{"formula": "orthorhombic HfLiRbSe3", "sg": "Cmcm, #63", "xc": "G0W0 with spin-orbit coupling", "theoretical E_gap [eV]": 2.29}
{"formula": "orthorhombic Zn2BaP2", "sg": "Pnma, #62", "xc": "hybrid DFT (HSE06)", "theoretical E_gap [eV]": 1.00}
{"formula": "Cs2GeTeS2", "sg": "C2/m", "xc": "G0W0 with spin-orbit coupling", "theoretical E_gap [eV]": 3.38}
{"formula": "BaCaO2", "sg": "R-3m", "xc": "hybrid DFT (HSE06)", "theoretical E_gap [eV]": 3.88}
{"formula": "tetragonal AlBe2LiS4", "sg": "I-4, #82", "xc": "DFT (r2SCAN)", "theoretical E_gap [eV]": 3.58}
{"formula": "orthorhombic AlHgLaSe4", "sg": "Ama2, #40", "xc": "hybrid DFT (HSE06)", "theoretical E_gap [eV]": 2.19}
{"formula": "tetragonal AlTi2ScC", "sg": "P4/mbm, #127", "xc": "r²SCAN+rVV10", "theoretical E_gap [eV]": 0.00}
{"formula": "IrSeBr", "sg": "Pmmn", "xc": "hybrid DFT (HSE06)", "theoretical E_gap [eV]": 0.63}
{"formula": "2H-tungsten disulfide", "sg": "P6_3/mmc, #194", "xc": "optB86b-vdW", "theoretical E_gap [eV]": 1.00, "measured": "band gap = 1.3 eV (single crystal, p-type)"}
{"formula": "r-boron nitride", "sg": "R3m, #160", "xc": "hybrid DFT (HSE06)", "theoretical E_gap [eV]": 5.55, "measured": "optical gap = 5.95 eV (3-layer polytype, 8 K, micro-photoluminescence)"}
{"formula": "orthorhombic PdCs2P2", "sg": "Cmcm, #63", "xc": "DD-r²SCANH with spin-orbit coupling", "theoretical E_gap [eV]": 1.78}
{"formula": "rhombohedral lithium hexafluorobismuthate", "sg": "R-3, #148", "xc": "DFT (r2SCAN)", "theoretical E_gap [eV]": 3.73}
{"formula": "L-Mg2NF", "xc": "hybrid DFT (HSE06)", "theoretical E_gap [eV]": 3.61}
{"formula": "Y3RhAu", "sg": "R3", "xc": "DFT (r2SCAN)", "theoretical E_gap [eV]": 0.00}
{"formula": "orthorhombic CuSiPS", "sg": "Pca2_1, #29", "xc": "hybrid DFT (HSE06)", "theoretical E_gap [eV]": 1.86}
{"formula": "β-tin monosulfide", "case": "start: HSE06", "xc": "GW (G0W0 from HSE06)", "theoretical E_gap [eV]": 0.76, "measured": "SnS (Pnma): band gap = 1.1 eV"}